Compound & Space group & Case & experiment & Theory & Remark & Result \\
\hline
GaNi$_4$Zr$_2$Sb & P$\bar{3}$m1, trigonal & -2% strain applied along the [1$\bar{1}$00] axis & - & HSE06 hybrid DFT & - & volume per atom 15 Å^3/atom \\
AlPt$_2$Mn & Cmmm, orthorhombic & - & - & HSE06 hybrid DFT & not the ground state; without LO-TO splitting & maximum zone-center phonon frequency (no LO-TO splitting) 283 cm⁻¹ \\
AlIn$_2$BN$_4$ & P$\bar{6}$m2, hexagonal & - & - & vdW-DF3-opt1 & doubtful: it includes the strain energy of another functional's geometry & heat of formation 0.2 eV atom⁻¹ \\
γ-Si$_3$N$_4$ & Fd$\bar{3}$m, cubic & +3% equibiaxial strain in (111), other strain components zero & - & GFN1-xTB (tight binding) & - & strain energy E$_s$ 29.46 meV/atom; direction-averaged in-plane stress σ$_{ip}$ (positive for tension) 16.30 GPa \\
ordered Al$_{0.25}$In$_{0.5}$Ga$_{0.25}$P$_{0.75}$Sb$_{0.25}$ & Pm, monoclinic & - & - & HSE06 hybrid DFT & - & computed band gap 1.1 eV \\
V$_2$MgS$_4$ & Pnnm, orthorhombic & - & - & DFT (PBEsol) & - & heat of formation -1.2 eV atom⁻¹ \\
NbVPt6 & P4/mmm & - & - & DFT (PBEsol) & - & volume per atom 15 Å^3/atom \\
Bi$_2$Ni$_3$Te$_2$ & C2/m, monoclinic & - & - & PET-OMat-S (machine-learned potential) & - & heat of formation -0.1 eV atom⁻¹ \\
α-O & C2/m, monoclinic & -1% strain applied along the [010] axis & - & HISS & doubtful: a reported test of magnetic order or of stability may not show what is said of it & magnetic moment per atom 1.0 μB per atom \\
V2WGe2 & P4/mbm & - & - & r2SCAN+SOC & - & volume per atom 14 Å^3/atom \\
NbTlNa$_2$O$_4$ & I$\bar{4}$2m, tetragonal & +2% equibiaxial strain in (110), other strain components zero & - & optB86b-vdW & - & orientationally averaged effective hole mass (harmonic average) 3.388 m_e \\
AlHgAg$_2$Sc$_4$ & R$\bar{3}$m, rhombohedral & - & - & PET-OMat-S (machine-learned potential) & - & C44 28.16 GPa; polycrystalline Poisson's ratio ν (Hill average) 0.321; longitudinal sound velocity v$_l$ (polycrystalline) 4.372 km s⁻¹; transverse elastic wave velocity in the polycrystal 2.246 km s⁻¹; Debye temperature from elastic wave velocities 273.1 K \\
Ni$_4$MnCo & Pm, monoclinic & - & - & DFT (PBEsol) & - & magnetic moment per atom 1.1 μB per atom \\
Al$_2$ZnO$_4$ & P$\bar{4}$2m, tetragonal & - & Al2ZnO4 (Fd-3m): volume = 9.44 Å³/atom (diffraction) & MACE-MPA-0 (machine-learned potential) & - & volume per atom 12 Å^3/atom \\
ZnAg$_2$SiO$_4$ & I$\bar{4}$, tetragonal & - & - & SCAN & - & m$_e$* 0.32 m_e \\
Zn$_5$Hg$_2$O$_7$ & I$\bar{4}$m2, tetragonal & - & - & HSE12s+SOC & - & computed band gap 0.8 eV \\
Cd$_2$CaO$_3$ & Cmmm, orthorhombic & - & - & HSE06 hybrid DFT & - & computed band gap 0.9 eV \\
C$_3$Br$_3$N$_3$ & C2/c, monoclinic & using the C$_3$Cl$_3$N$_3$ cell parameters & - & DFT-LDA & doubtful & orientationally averaged effective hole mass (harmonic average) 1.382 m_e \\
PtCo$_4$V$_2$GeSi$_4$ & I4mm, tetragonal & - & - & PBEsol+DMFT & - & largest paramagnetic-state d-shell local moment at long times 0.383 μ_B; largest instantaneous d-shell magnetic moment 1.869 μ_B; quasiparticle mass enhancement factor m*/m$_b$ 1.395 \\
RhLiNa$_2$H$_6$ & P$\bar{3}$m1, trigonal & - & - & HSE06 hybrid DFT & - & computed minimum direct band gap 4.251 eV \\
C$_{12}$H$_6$N$_2$O$_2$S & P2$_1$/c, monoclinic & - & - & DFT-LDA & doubtful: the result may have an error that comes from the set-up or the analysis & orientationally averaged effective hole mass (harmonic average) 4.081 m_e \\
Pt$_2$TiS$_2$Se$_4$ & P$\bar{3}$m1, trigonal & - & - & DFT-LDA & - & electronic DOS in a window of about ±0.2 eV centered on the Fermi energy 0.285 states/eV per atom \\
Mg6NiGa2 & P-62m & - & - & HSE06 hybrid DFT & without LO-TO splitting & maximum zone-center phonon frequency (no LO-TO splitting) 262 cm⁻¹ \\
Zr3WSe6 & R-3 & - & - & DFT-LDA & - & electronic DOS in a window of about ±0.2 eV centered on the Fermi energy 0.613 states/eV per atom \\
InGaAlAs3 & P3m1 & - & - & PET-MAD-S 1.6 (machine-learned potential) & - & C44 29.57 GPa; polycrystalline Poisson's ratio ν (Hill average) 0.271; calculated Vickers hardness (empirical relation) 5.046 GPa; longitudinal sound velocity v$_l$ (polycrystalline) 4.666 km s⁻¹; transverse elastic wave velocity in the polycrystal 2.614 km s⁻¹; Debye temperature from elastic wave velocities 297.5 K \\
Na2SrMnP2O8 & P-3m1 & - & - & SevenNet-l3i5 (machine-learned potential) & - & volume per atom 13 Å^3/atom \\
BaSr2CaTe4 & P2/m & - & - & r2SCAN meta-GGA & - & transverse elastic wave velocity in the polycrystal 2.142 km s⁻¹; Debye temperature from elastic wave velocities 210.2 K \\
TaAg2Cu & P4/mmm & - & - & PET-OMat-S (machine-learned potential) & - & bulk modulus B 123 GPa \\
ordered Cs$_{0.25}$Rb$_{0.25}$K$_{0.5}$SrBi & I4mm, tetragonal & -1.6% isotropic strain within the (001) plane & - & r2SCAN meta-GGA & - & energy at which optical absorption first reaches 10 per micrometre 2.075 eV; 589 nm reflectivity 29.24 %; index of refraction n for 589 nm light 3.272; k at 589 nm 0.495; index of refraction n for 193 nm light 1.085; k at 193 nm 1.146 \\
Ga$_2$Y$_2$Sc$_3$N$_7$ & R3m, rhombohedral & - & - & EV93 & - & m$_e$* 0.39 m_e \\
C6H2B2F2Se4 & P-1 & - & - & PET-MAD-S 1.6+D3(BJ) (machine-learned potential) & without LO-TO splitting & maximum zone-center phonon frequency (no LO-TO splitting) 3127 cm⁻¹ \\
C$_{14}$H$_{14}$Cl$_2$N$_2$OZn & P$\bar{1}$, triclinic & - & volume = 11.29 Å³/atom (293 K, diffraction) & HSE06+D3 & - & volume per atom 11 Å^3/atom \\